## K8Ba8Nb8TeS31 (Pm)
HSEsol results
volume: 28.4 Å³/atom

## Tm2V2O7 (P-1)
r2SCAN+U results
volume: 14.0 Å³/atom

## Ba6CuSb2 (P-62m)
DFT (r2SCAN) results
volume: 41.9 Å³/atom

## Li2Pd2Cu (I4/mmm)
DFT (r2SCAN) results
volume: 13.5 Å³/atom

## Pa3Pt (P42/mcm), no spin
DFT (r2SCAN) results
volume: 23.2 Å³/atom

## beryllium nitride (Ia-3)
DFT (r2SCAN) results
volume: 6.7 Å³/atom
experiment: volume = 6.75 Å³/atom (diffraction)

## ruthenium monophosphide (Pnma)
DFT (r2SCAN) results
volume: 13.5 Å³/atom

## Sr7PtSn8O24 (P4/mmm)
r2SCANh results
volume: 12.9 Å³/atom

## LiTlBa2Mg4W2O8(PO4)4 (C2/m)
r2SCAN+rVV10 results
volume: 13.4 Å³/atom

## NaCaMnV2(PO4)3 (C2/c)
r2SCANh results
volume: 11.3 Å³/atom

## YAsTe (P4/nmm)
DFT (r2SCAN) results
volume: 25.2 Å³/atom

## Pd3Be16Zn5H (R3m), no spin
DFT (r2SCAN) results
volume: 9.5 Å³/atom

## V7Ru5Pd4 (P4mm)
DFT (r2SCAN) results
volume: 13.9 Å³/atom

## TiSi2O6 (Pbcn)
DFT (r2SCAN) results
volume: 11.5 Å³/atom

## Ni7Si (P4332)
DFT (r2SCAN) results
volume: 10.5 Å³/atom

## Ti5AlB8 (P63/mmc)
DFT (r2SCAN) results
volume: 9.8 Å³/atom

## Hf2MoC3 (P63/mmc)
DFT (r2SCAN) results
volume: 11.6 Å³/atom

## Ti(PO3NH3)(PO4) (P3)
r2SCAN+D4 results
volume: 10.9 Å³/atom

## Na7Mg8Au7HfSn3Sb2O28 (P1)
DFT (r2SCAN) results
volume: 12.2 Å³/atom

## Sc4Nb20S41 (R3m)
r2SCAN+rVV10 results
volume: 19.7 Å³/atom

## RuSbAs (Pmn21)
r2SCAN+rVV10 results
volume: 19.0 Å³/atom

## Ag3TiTaS6 (P3)
r2SCAN+rVV10 results
volume: 20.8 Å³/atom

## lanthanum niobate (Pbcn)
r2SCAN+rVV10 results
volume: 14.4 Å³/atom
experiment: LaNbO4 (C2/c): volume = 13.85 Å³/atom (diffraction)

## Ta3Ru (Fm-3m)
DFT (r2SCAN) results
volume: 16.6 Å³/atom

## Ba18Y11BiMo6O54 (P-1)
DFT (r2SCAN) results
volume: 15.5 Å³/atom

## Sc2VO4(PO4) (I-4m2)
DFT (r2SCAN) results
volume: 11.1 Å³/atom

## CsCuPd3Se4 (P3m1)
r2SCAN+rVV10 results
volume: 30.5 Å³/atom

## rock-salt MnO (Fm-3m)
DFT (r2SCAN) results
volume: 10.8 Å³/atom
experiment: volume = 10.97 Å³/atom (diffraction)

## Ni2Sc2O7 (Fd-3m)
r2SCAN+U results
volume: 9.6 Å³/atom

## La5NiBi3 (P-62m)
DFT (r2SCAN) results
volume: 31.3 Å³/atom

## Li2MgSnSe4 (I-4)
r2SCAN+rVV10 results
volume: 25.4 Å³/atom

## Hg5Se4S (R3m)
r2SCAN+rVV10 results
volume: 28.3 Å³/atom